First-principles data

monoclinic Ga$_4$Ir$_2$Sc$_3$ in C2/m, No. 12 by DFT (PBEsol) → electronic density of states near the Fermi level (within about 0.2 eV) 0.499 states/eV per atom, G$_{VRH}$ 57.49 GPa, Hill Young's modulus E$_H$ 149.7 GPa, Poisson's ratio (Voigt–Reuss–Hill average) 0.302, isotropic aggregate V$_P$ 4.790 km s⁻¹, v$_t$ (polycrystal) 2.550 km s⁻¹
orthorhombic ordered Cd$_{0.6}$Zn$_{0.4}$S$_{0.4}$Te$_{0.6}$ in Imm2, No. 44, (100) surface, slab thickness = 6.4 Å by r2SCAN meta-GGA → surface energy γ 0.35 J m⁻²
monoclinic ordered PbS$_{0.4}$Se$_{0.4}$Te$_{0.2}$ in Cm, No. 8, point defect V$_{Se}$[0] (site 2 of 2), 30-atom supercell by HSEsol → calculated largest gap near E$_F$ 0.814 eV, calculated highest occupied to lowest unoccupied eigenvalue gap 0.814 eV
TaPdF$_6$, free-standing 2D crystal by r2SCAN meta-GGA → vacuum work function 6.14 eV
monoclinic CuRbO$_2$ in C2/c, No. 15, point defect Cs$_{Rb}$, site fraction 1/8 by r²SCAN+D3(BJ)-ATM → substitutional energy 0.06 eV
rhombohedral magnesium telluride (MgTe) in R-3m, No. 166, free-standing 2D crystal, 1L by HSE06+D3 → calculated minimum direct energy gap 3.859 eV [observed: bulk MgTe (F-43m): band gap = 3.5 eV (quoted in the Experimental column of Table 1)]
orthorhombic diindium selenide (In$_2$Se) in Cmcm, No. 63, (001) surface, slab thickness = 12.0 Å by HSE06 hybrid DFT → electronic density of states near the Fermi level (within about 0.2 eV) 0.175 states/eV per atom
Th2S2SeH2 in R-3m, sheet, 1 layer by TASK → E$_{vac}$ − E$_{VBM}$ 7.67 eV
monoclinic BiTe$_2$ in C2/m, No. 12, free-standing 2D crystal, thickness of 3 layers by HSE06+D3(BJ) → calculated bandgap 0.93 eV
monoclinic ordered Zn$_{0.3}$Cd$_{0.1}$Hg$_{0.6}$S$_{0.4}$Te$_{0.6}$ in Pm, No. 6 by Stillinger-Weber (force field) (remark: doubtful: the cell and its end members may not have kept one structure) → Cd$_2$Hg$_3$S$_2$Te$_3$–Zn$_2$Hg$_3$S$_2$Te$_3$ mixing energy (R3m endmembers as reference) 10.39 meV atom⁻¹
monoclinic W$_4$Mo$_4$Nb$_2$Ta in C2/m, No. 12 by DFT (PBEsol) → formation energy from the elements -0.09 eV per atom
Bi3SbGa2Te9 in Cm, sheet, 1 layer by MS1 (remark: doubtful) → E$_{vac}$ − E$_{VBM}$ 4.98 eV
La5PSe4 in I4/mmm, (001) surface, 15.0 Å film by DFT (PBEsol) → surface energy γ 0.62 J m⁻²
hexagonal BiInNi$_2$ in P-6m2, No. 187, point defect V$_{Bi}$[0] (site 1 of 2), 36-atom supercell by HSE06 hybrid DFT → electronic density of states near the Fermi level (within about 0.4 eV) 0.452 states/eV per atom
Pb5Sn2Se7 in Immm by r2SCAN meta-GGA → unit cell dimension a 4.337 Å, length of lattice vector b 6.137 Å, unit-cell parameter c 30.37 Å
ordered InGaS$_{1.5}$Te$_{1.5}$, point defect P$_{S}$ (site 1 of 3) in a sheet, site fraction 1/6 by MACE-MPA-0 (machine-learned potential) → substitutional energy 1.34 eV
tetragonal AgPdCa$_4$ in P4/mcc, No. 124, (101) surface, slab thickness = 9.5 Å by DFT (PBEsol) → vacuum work function 2.91 eV
trigonal In$_2$Zn$_2$Au$_4$Ca$_3$ in P-3m1, No. 164, point defect In$_{Au}$[0] (8-fold site), 33-atom supercell by r²SCAN+SOC → electronic density of states near the Fermi level (within about 0.4 eV) 0.458 states/eV per atom
monoclinic Sn$_2$MnO$_2$Cl$_2$ in C2/m, No. 12, free-standing 2D crystal, thickness of 2 layers by SCAN+rVV10 (remark: not the ground state) → E$_{vac}$ − E$_{CBM}$ 3.54 eV
SiGe4C3 in I-42m by DFT (PBEsol) → G$_{VRH}$ 107.8 GPa, Hill Young's modulus E$_H$ 259.4 GPa, c$_{11}$ 252.3 GPa, c$_{12}$ 91.12 GPa, c$_{13}$ 95.23 GPa, c$_{33}$ 245.0 GPa
cubic ordered Hf$_{0.25}$Zr$_{0.75}$P in Pm-3m, No. 221, point defect As$_{P}$ (next to 2 Hf and 4 Zr), site fraction 1/16 by r2SCAN meta-GGA → substitutional energy 0.48 eV
tetragonal diiron silicide (Fe$_2$Si) in P4/mmm, No. 123, point defect Mn$_{Fe}$ (next to 12 Fe and 2 Si), site fraction 1/16 by PBEsol+DMFT → max. long-lived d moment (PM state) 2.593 μB, maximum instantaneous local moment of a d shell 2.996 μB
cubic Ga$_4$Cu$_4$Ca$_3$ in I-43m, No. 217, (001) surface, slab thickness = 11.1 Å by DFT-LDA → electronic density of states near the Fermi level (within about 0.2 eV) 0.663 states/eV per atom
LaIr2Ge in I41/amd by DFT (PBEsol) → electronic density of states near the Fermi level (within about 0.4 eV) 0.427 states/eV per atom, G$_{VRH}$ 59.72 GPa, Hill Young's modulus E$_H$ 159.8 GPa, c$_{11}$ 239.3 GPa, c$_{12}$ 102.6 GPa, c$_{13}$ 133.3 GPa